| Formula | Space group | Case | Theory | Remark | Result | experiment |
|---|---|---|---|---|---|---|
| Ti2ZrHfN4 | No. 166 | - | optB88-vdW | - | density of states within about 0.4 eV of the Fermi level 0.390 states/eV per atom | - |
| ruthenium monoboride (RuB) | - | (11-20)-oriented slab, about 7 Å thick, with Co for the outermost Ru | r2SCAN meta-GGA | - | magnetic moment 0.2 μB/atom | - |
| PbLaCsF6 | No. 150 | - | PET-MAD-S 1.6 (machine-learned potential) | - | formation energy -3.5 eV/atom | - |
| WTaS3Se | - | atomically thin sheet | vdW-DF3-opt1 | - | density of states within about 0.4 eV of the Fermi level 0.416 states/eV per atom | - |
| BiSr2F2 | No. 139 | point defect V_{Bi}⁰, 25-atom cell, from the pure elements | r²SCAN+D4+SOC | - | formation energy 1.5 eV | - |
| (110) antifluorite magnesium germanide surface | - | 11.2 Å film | HSE06 hybrid DFT | - | electron affinity 3.5 eV | - |
| In2Ag2GeO6 | No. 12 | point defect V_{In}⁰, 33-atom cell | AM05 | doubtful: the moment doesn't fit the electron count, so bands are partly filled on this k-mesh | net spin moment of the cell 0.878 μB; largest spin moment on one atom 0.157 μB | - |
| Nb4Sr3Ba2O15 | No. 156 | - | MACE-MPA-0 (machine-learned potential) | doubtful: the cell and its end members may not have kept one structure | energy of mixing from Ba5Nb4O15 and Sr5Nb4O15 in the P-3m1 structure 4.713 meV/atom | - |
| (100) Ni3PtCr surface | No. 12 | 12.7 Å film | HISS | - | calculated band gap 0.0 eV | - |
| InCoIrHf | No. 44 | - | DFT (PBEsol) | - | density of states within about 0.4 eV of the Fermi level 0.460 states/eV per atom; spin polarisation near the Fermi level 25.65 %; shear modulus (Hill average) 72.72 GPa; Young's modulus (Hill average) 193.8 GPa; elastic constant C11 250.6 GPa; elastic constant C12 164.9 GPa | - |
| Al2InSc5 | No. 140 | point defect V_{Sc}⁰ (12-fold site), 32-atom cell | r²SCAN+SOC | - | density of states within about 0.4 eV of the Fermi level 0.970 states/eV per atom | - |
| Co5Ru4NbTa2 | No. 6 | point defect V_{Ta}⁰ (next to 6 Co and 6 Ru), 24-atom cell, from the pure elements | HSE06 hybrid DFT | doubtful: it includes the strain energy of another functional's geometry | formation energy 5.6 eV | - |
| PtSnO4 | No. 12 | atomically thin sheet, 3 layers | r²SCAN+rVV10 | - | electron affinity 5.2 eV | - |
| MoZrTi2Te8 | No. 10 | atomically thin sheet, 2 layers | r²SCAN+rVV10 | not the ground state | work function 5.1 eV | - |
| InGaSSe | Pmn21 | (100) surface, 3.9 Å film | DFT-LDA | - | surface energy 0.3 J/m2 | - |
| Co2AgCu | R3m | - | EAM (force field) | - | elastic constant C44 35.12 GPa; Poisson's ratio (Hill average) 0.362; longitudinal speed of sound in a polycrystal 4.597 km/s; transverse speed of sound in a polycrystal 2.135 km/s; elastic Debye temperature 303.7 K | - |
| InCrO2 | R-3m | Hg substituting for In, 1 in 7 | PBEsol+DMFT | - | largest lasting moment of a d shell in the paramagnet 2.908 μB; largest instantaneous moment of a d shell 3.058 μB | - |
| powellite (calcium molybdate) | - | point defect Se_{O}, 1 in 16 | evGW@r²SCAN | - | calculated widest gap near the Fermi level 4.798 eV; calculated gap between filled and empty levels 4.798 eV | undoped CaMoO4 (tetragonal scheelite, I41/a): band gap 3.79 eV (powder, UV-vis diffuse reflectance) |
| SnTeS4 | No. 31 | atomically thin sheet, 1 layer | DFT-LDA | - | hole mass (harmonic mean over directions) 0.495 m_e | - |
| In3Ga3SSe5 | - | Pb substituting for Ga (next to 1 In, 2 S and 1 Se) in a sheet, 1 in 9 | r²SCAN+rVV10 | - | calculated widest gap near the Fermi level 0.966 eV; calculated gap between filled and empty levels 0.000 eV | - |
| Mn2FeCo | - | (11-20) film, about 7 Å thick, with Ti for the outermost Mn | DFT-LDA | doubtful | density of states within about 0.2 eV of the Fermi level 1.476 states/eV per atom; spin polarisation near the Fermi level -2.91 %; largest spin moment on one atom 2.615 μB | - |
| InAuY | No. 157 | point defect V_{Y}⁰, 27-atom cell, from the pure elements | r2SCAN meta-GGA | - | formation energy 3.1 eV | - |
| Fe2WMn3B4 | No. 38 | - | PBEsol+SOC | - | density of states within about 0.4 eV of the Fermi level 0.696 states/eV per atom; largest spin moment on one atom 2.121 μB; largest orbital moment on one atom, in size 0.047 μB; energy of mixing from Mn2FeB2 and W2FeB2 in the P4/mbm structure 5.366 meV/atom | - |
| Co8Rh5Ir | No. 5 | - | MACE-MPA-0 (machine-learned potential) | - | formation energy 0.1 eV/atom | - |
| (110) MoZrN surface | No. 129 | 9.0 Å film | r2SCAN meta-GGA | - | density of states within about 0.2 eV of the Fermi level 0.385 states/eV per atom | - |
| cubic perovskite BaNbO3 | Pm-3m | Sb substituting for Nb, 1 in 8 | DFT (PBEsol) | doubtful | substitution energy 5.7 eV | - |
| Fe2Co3Ni2 | - | (100) film, about 8 Å thick (on the ordered crystal's own axes), with Mn for the outermost Fe | HSEsol | - | magnetic moment 2.1 μB/atom | - |
| bismuth orthosilicate (Bi4Si3O12) | No. 220 | point defect Te_{Bi}, 1 in 8 | r²SCAN+rVV10 | - | calculated widest gap near the Fermi level 3.409 eV; calculated gap between filled and empty levels 0.000 eV | undoped Bi4Si3O12 (I-43d): optical gap 4.35 eV (single crystal, transmission cut-off wavelength) |
| silicon ditelluride (SiTe2) | - | atomically thin sheet | DFT (PBEsol) | doubtful: it relaxed to a cell whose proportions differ from the given one's by over 8% | calculated widest gap near the Fermi level 1.111 eV; calculated gap between filled and empty levels 1.111 eV | - |
| Ca2BN | No. 12 | point defect V_{Ca}⁰ (3-fold site), 24-atom cell | MS0 | - | density of states within about 0.4 eV of the Fermi level 0.307 states/eV per atom | - |
| barium copper sulfur fluoride (BaCuSF) | No. 129 | (100) surface, 8.1 Å film | SevenNet-0 (machine-learned potential) | - | surface energy 0.3 J/m2 | - |
| V7Ir | I4/mmm | Ti substituting for V (site 2 of 3), 1 in 28 | DFT (PBEsol) | - | substitution energy 0.4 eV | - |